First-principles data

formula, symmetry, system, measured, theory, volume [Å³/atom]
ZrRu5Si4, P4/mmm, -, -, PBEsol, 13.2
tetragonal Ba2InBiO6, "P4/mmm, no. 123", "P4/mmm-type order, 33% pairs of dissimilar atoms", -, MS0, 15.5
hexagonal Sc3SnC2, "P63/mmc, no. 194", -, -, SevenNet-l3i5 (machine-learned potential), 16.7
C4H12Br6O4Ta2, P-1, at 1 GPa, "C4H12Br6O4Ta2 (P-1) at ambient pressure: volume = 14.38 Å³/atom (100 K, diffraction)", r²SCAN+D3(BJ)-ATM+SOC, 13.8
orthorhombic RuIrNi2Al4, "Pmm2, no. 25", +1.5% (001) biaxial strain, -, PET-OMat-S (machine-learned potential), 13.1
Ca2Cu3PdGe2P2, C2, -, -, r2SCAN, 16.7
orthorhombic In2B2NAs3, "Amm2, no. 38", -, -, r2SCAN, 18.0
triclinic Cd2CuC10N4O8H14Cl4, "P-1, no. 2", -, "volume = 12.39 Å³/atom (190 K, diffraction)", r²SCAN+rVV10, 11.9